Computed values

compound & symmetry & system & functional & remark & result & experiment \\
\hline
Sc$_2$Ni$_2$Ge$_3$ & Cmcm & -0.5% (001) biaxial strain & PBEsol & - & mean density of states in a window of roughly ±0.4 eV centred on E$_F$ 0.455 states/eV per atom; strain energy 0.598 meV atom⁻¹; mean in-plane stress σ$_∥$ (positive = tensile) -1.211 GPa & - \\
Ti$_5$Al$_{11}$ & P4mm & +1.2% [110] uniaxial strain & HSE06 & - & mean density of states in a window of roughly ±0.4 eV centred on E$_F$ 0.307 states/eV per atom & - \\
manganese selenide & P6$_3$/mmc & moments alternating up-down-up-down & LDA & - & mean density of states in a window of roughly ±0.4 eV centred on E$_F$ 0.748 states/eV per atom; largest local magnetic moment (spin contribution) 2.921 μ_B; energy relative to the ferromagnetically initialized state -113.1 meV per Mn atom & - \\
TaNb$_3$Fe$_8$ & R3m & ferromagnetic configuration & mBEEF & - & mean density of states in a window of roughly ±0.4 eV centred on E$_F$ 0.973 states/eV per atom; spin polarization ratio near the Fermi energy -8.36 %; largest local magnetic moment (spin contribution) 2.098 μ_B & - \\
Hf$_3$Zr$_6$Ti$_3$Fe$_2$Se$_4$ & P31m & 6 GPa & HSE06 & - & mean density of states in a window of roughly ±0.4 eV centred on E$_F$ 0.464 states/eV per atom & - \\
Si$_6$C$_5$Sn & P3m1 & 1 GPa & vdW-DF-C09 & - & mean density of states in a window of roughly ±0.4 eV centred on E$_F$ 0.245 states/eV per atom & - \\
Os$_2$BC$_3$ & Fmm2 & - & LDA & - & mean density of states in a window of roughly ±0.4 eV centred on E$_F$ 0.384 states/eV per atom & - \\
Ca$_8$Zn$_6$CdSn & Cmmm & - & vdW-DF2 & - & mean density of states in a window of roughly ±0.4 eV centred on E$_F$ 0.588 states/eV per atom & - \\
AgCu$_2$GaS$_4$ & Pmn2$_1$ & -1% [001] uniaxial strain & PBEsol & - & mean density of states in a window of roughly ±0.4 eV centred on E$_F$ 0.639 states/eV per atom; strain energy 0.572 meV atom⁻¹; uniaxial tensile stress (negative in compression) -0.978 GPa & - \\
sigma-Ta$_2$Al & - & - & N12 & - & mean density of states in a window of roughly ±0.4 eV centred on E$_F$ 0.652 states/eV per atom & - \\
SrCuF4 & Cmcm & - & PBEsol & - & mean density of states in a window of roughly ±0.4 eV centred on E$_F$ 0.319 states/eV per atom & - \\
NbWZr$_2$S$_8$ & P3m1 & 0.5 GPa & GFN1-xTB (tight binding) & - & mean density of states in a window of roughly ±0.4 eV centred on E$_F$ 0.448 states/eV per atom & - \\
BaGd2Se3 & C2/m & +0.8% biaxial strain in the (100) plane & PBEsol & - & mean density of states in a window of roughly ±0.4 eV centred on E$_F$ 1.757 states/eV per atom; largest local magnetic moment (spin contribution) 6.890 μ_B; strain energy 1.163 meV atom⁻¹; mean in-plane stress σ$_∥$ (positive = tensile) 0.818 GPa & - \\
Ni$_5$Te$_8$ & C2/m & - & PBEsol & - & mean density of states in a window of roughly ±0.4 eV centred on E$_F$ 0.595 states/eV per atom & - \\
FeZn$_6$ & Fm$\bar{3}$m & ferromagnetic configuration & MS-B86bl & - & mean density of states in a window of roughly ±0.4 eV centred on E$_F$ 0.307 states/eV per atom; largest local magnetic moment (spin contribution) 1.798 μ_B & - \\
Pd$_4$Co$_4$Si$_3$Ge & I4mm & - & HISS & doubtful: a missing or small moment may come from starting with too little spin, or none & mean density of states in a window of roughly ±0.4 eV centred on E$_F$ 0.349 states/eV per atom & - \\
ZrScTi$_2$Ni$_8$In$_4$ & I4/mmm & - & PBEsol & - & mean density of states in a window of roughly ±0.4 eV centred on E$_F$ 0.725 states/eV per atom & - \\
ZrNiGe & Pnma & under uniaxial strain of +3% in the [100] direction, other dimensions fixed & mBEEF & - & mean density of states in a window of roughly ±0.4 eV centred on E$_F$ 0.437 states/eV per atom & - \\
PuCo$_2$Si$_2$ & Fmmm & +2.25% [100] uniaxial strain & MS-PBEl & doubtful & mean density of states in a window of roughly ±0.4 eV centred on E$_F$ 1.485 states/eV per atom; spin polarization ratio near the Fermi energy 69.78 %; largest local magnetic moment (spin contribution) 4.881 μ_B & - \\
VAu$_4$ & C2/m & -2.4% (001) biaxial strain & WC & - & mean density of states in a window of roughly ±0.4 eV centred on E$_F$ 0.744 states/eV per atom; largest local magnetic moment (spin contribution) 1.916 μ_B & unstrained VAu4 (I4/m): ordered moment 1 μB (for V, pulsed-field magnetization) \\
Re$_3$Pd$_5$ & P2/m & keeping the Mn$_3$Pd$_5$ lattice & PBEsol & - & mean density of states in a window of roughly ±0.4 eV centred on E$_F$ 1.143 states/eV per atom & - \\
Nb$_2$Sn$_3$SSe$_9$ & P3m1 & +3% (0001) biaxial strain & LDA & - & mean density of states in a window of roughly ±0.4 eV centred on E$_F$ 0.361 states/eV per atom & - \\
TaW$_3$SSe$_7$ & Cm & - & TASK & - & mean density of states in a window of roughly ±0.4 eV centred on E$_F$ 0.217 states/eV per atom & - \\
Ta$_5$MoSi$_8$ & Amm2 & - & TASK & - & mean density of states in a window of roughly ±0.4 eV centred on E$_F$ 0.361 states/eV per atom & - \\
HfZrV$_6$Ge$_4$ & Amm2 & keeping the HfZrTi$_6$Ge$_4$ lattice & r2SCAN & - & mean density of states in a window of roughly ±0.4 eV centred on E$_F$ 0.576 states/eV per atom & - \\
ZrTi5S8 & Cmmm & - & optB88-vdW & - & mean density of states in a window of roughly ±0.4 eV centred on E$_F$ 0.751 states/eV per atom & - \\
YCo$_2$Ge$_2$ & I4/mmm & - & r2SCAN & - & mean density of states in a window of roughly ±0.4 eV centred on E$_F$ 0.602 states/eV per atom & - \\
CaFeRhP$_2$ & F222 & ordered variant in F222 & PBEsol & doubtful: it relaxed to a cell whose proportions differ from the given one's by over 8% & mean density of states in a window of roughly ±0.4 eV centred on E$_F$ 0.528 states/eV per atom; energy relative to the I$\bar{4}$m2 ordering -26.01 meV atom⁻¹ & - \\
IrAlO$_4$ & Cmmm & - & r2SCAN & - & mean density of states in a window of roughly ±0.4 eV centred on E$_F$ 0.438 states/eV per atom; energy relative to the I41md ordering 55.64 meV atom⁻¹ & - \\
Ti3Ru2Cu & I4/mmm & I4/mmm order with 56% unlike pairs & WC & - & mean density of states in a window of roughly ±0.4 eV centred on E$_F$ 0.715 states/eV per atom & - \\
Sc$_4$SiGe$_3$ & Cm & ordered variant in Imm2 & PBEsol & - & mean density of states in a window of roughly ±0.4 eV centred on E$_F$ 0.515 states/eV per atom; energy relative to the Cm ordering -0.603 meV atom⁻¹ & - \\
In6O3N2 & C2/m & - & PBEsol & - & mean density of states in a window of roughly ±0.4 eV centred on E$_F$ 0.256 states/eV per atom; polycrystalline shear modulus in the Voigt-Reuss-Hill approximation 23.55 GPa; E$_{Hill}$ 65.31 GPa; Poisson's ratio (Hill) 0.387; isotropic aggregate V$_P$ 4.078 km s⁻¹; polycrystalline transverse sound velocity 1.752 km s⁻¹ & - \\